Calculated properties

The (11-20) surface of CSi3 (P3m1) (6.7 Å film) was studied in DFT (LDA), where its E_vac − E_CBM equals 4.74 eV.

the (11-20) delafossite AuAlO₂ surface (R-3m) (t_film = 7.2 Å) was studied in DFT-PBE, where its calculated Eg^dir equals 0.733 eV.

Within DFT-PBE, a film with its surfaces parallel to the (001) planes of Rh (thickness t ≈ 12 Å) is found to have a calculated VBM–CBM gap of 0.00 eV.

Within rev-vdW-DF2, MnPSe3 (R-3) (remark: not the ground state) is found to have a DOS near EF (about ±0.2 eV) of 0.420 states/eV per atom, a spin polarization near the Fermi level of 52.23 % and a largest atomic spin magnetic moment of 4.015 μB. In the lab, it shows an ordered moment of 4.666 μB (layered rhombohedral, powder, for Mn, 15 K, neutron magnetic PDF).

Within PW91, a neutral ruthenium vacancy in Ba₃ZrRu₂O₉ (P6₃/mmc) (30 atoms per supercell) is found to have a DOS near EF (about ±0.4 eV) of 0.544 states/eV per atom.

Within DFT (r2SCAN), the (100) YIr₂Si₂ surface (I4/mmm) (t_film = 12.0 Å) is found to have a DOS near EF (about ±0.2 eV) of 0.471 states/eV per atom.

Within LAK, carbon replacing nitrogen in Zr₂N (P4₂/mnm) (1-in-8 replacement) (remark: doubtful: it includes the strain energy of another functional's geometry) is found to have a substitution energy of 1.81 eV.

Within PET-OMat-S (machine-learned potential), CoRh2Ir (Pmm2) is found to have a cell volume per atom of 13.6 Å^3/atom.

The (11-20) surface of R8 Ge (R-3) (17.3 Å film, hydrogen-capped) was studied in DFT-PBEsol, where its workfunction equals 4.14 eV.

the (11-20) Sn₂SSe surface (R-3m) (t_film = 8.4 Å) was studied in DFT (r2SCAN), where its E_vac − E_CBM equals 3.63 eV.

Within hybrid DFT (HSE06), InAlN₂ (P3m1) is found to have a calculated Eg^dir of 1.978 eV. In the lab, Al0.5In0.5N (alloy, wurtzite, P63mc) shows an optical gap of 2.56 eV (film, sputtered on sapphire, degenerate n-type 10^20-10^21 cm-3, Burstein-Moss shifted).

Within DFT-PBE, CdZnS₂ (R3m) is found to have an enthalpy of formation of -0.71 eV/atom.

the (11-20) Ag surface (R-3m) (t_film = 7.2 Å) was studied in WC, where its calculated VBM–CBM gap equals 0.00 eV. Experiment gives bulk Ag (Fm-3m) a band gap of 0 eV (a metal, no gap).

RuNiSi (P-62m) was studied in DFT (LDA), where its DOS near EF (about ±0.2 eV) equals 1.163 states/eV per atom.

A neutral nitrogen vacancy (site 4 of 4) in Ti₇NbN₈ (C2/m) (32 atoms per supercell) was studied in DFT-PBEsol, where its average displacement of first-nearest-neighbor atoms away from the defect site equals 0.043 angstrom and its largest host-atom relaxation distance equals 0.072 angstrom.

Within HSE06@PBE, the (11-20) surface of InGaP2 (P3m1) (8.0 Å film) is found to have a calculated Eg^dir of 2.439 eV. As measured, bulk InGaP2 (alloy, F-43m) has a band gap of 1.9 eV (295 K).

BaPbTi₂O₆ (Pmm2) was studied in DFT-PBE, where its cell volume per atom equals 13.9 Å^3/atom.

Within rSCAN, TiNbC2 (R-3m) is found to have a DOS near EF (about ±0.2 eV) of 0.296 states/eV per atom and an average band velocity magnitude at EF of 6.628 10⁵ m/s.

the (010) W₃Mo surface (P2₁/m) (t_film = 8.9 Å) was studied in DFT-PBE, where its DOS near EF (about ±0.2 eV) equals 0.741 states/eV per atom.

The (11-20) surface of Li2ClBr (P3m1) (16.0 Å film) was studied in MS2, where its E_vac − E_CBM equals 1.48 eV.

Within DFT-PBEsol, tantalum replacing scandium in cubic Laves phase ScFe₂ (1-in-8 replacement) is found to have a DOS near EF (about ±0.4 eV) of 0.848 states/eV per atom, a spin polarization near the Fermi level of 4.10 %, a net spin magnetization integrated over the cell of 21.36 μB and a largest atomic spin magnetic moment of 1.661 μB.

A neutral La vacancy in LaNi2B2C (I4/mmm) (30-atom cell) was studied in DFT-PBEsol, where its DOS near EF (about ±0.4 eV) equals 0.318 states/eV per atom.

Within DFT-PBEsol, the (010) CoNiSi₂ surface (Pmn2₁) (t_film = 15.5 Å) is found to have a workfunction of 4.97 eV.

A freestanding sheet of SnPtS₄ (P2/m) (1L) was studied in optB86b-vdW, where its VBM depth below vacuum equals 6.22 eV.